Simulation summary

| Compound | Space group | Theory | Result |
|---|---|---|---|
| NiPt2Sn3 | No. 194 | r2SCAN | net magnetic moment μ 0.00 μB/atom |
| V48Ga15BC16 | No. 25 | r2SCAN | ρ_calc 6.46 g/cm³; decomposition energy ΔEd (compound minus competing phases) 28 meV atom⁻¹; cohesive energy (E_coh) 5.42 eV per atom; density of states at the Fermi energy 0.55 per eV per atom |
| Cu9Nb8O24 | No. 12 | r2SCAN | incompressibility 79 GPa |
| Al3SbAs2 | No. 44 | r²SCAN+rVV10 | incompressibility 70 GPa |
| CaHf2ZrN4 | R-3m | r2SCAN | ρ_calc 9.12 g/cm³; decomposition energy ΔEd (compound minus competing phases) 10 meV atom⁻¹; cohesive energy (E_coh) 6.86 eV per atom; density of states at the Fermi energy 0.10 per eV per atom |
| La2B4O9 | P-1 | an estimate of Ce³⁺'s light (PBEsol ΔSCF and a learned potential's force constants, scaled to measurement) | predicted energy of the 5d–4f luminescence of Ce³⁺ 3.63 eV |
| KBiO2 | No. 15 | r2SCAN | G 19 GPa; Young's modulus of elasticity 49 GPa |
| Ti2NbAu2B4 | No. 164 | r2SCAN | net magnetic moment μ 0.00 μB/atom |
| Ca15RuO16 | No. 229 | r2SCAN | heat of formation -3.03 eV per atom |
| BaRuGeO | No. 129 | r²SCAN+rVV10 | volume per atom 19.0 Å³ per atom |
| ScGaO3 | No. 33 | r2SCAN | volume per atom 11.3 Å³ per atom |
| Ni3IrO4 | Pm-3m | r2SCAN | heat of formation -0.62 eV per atom |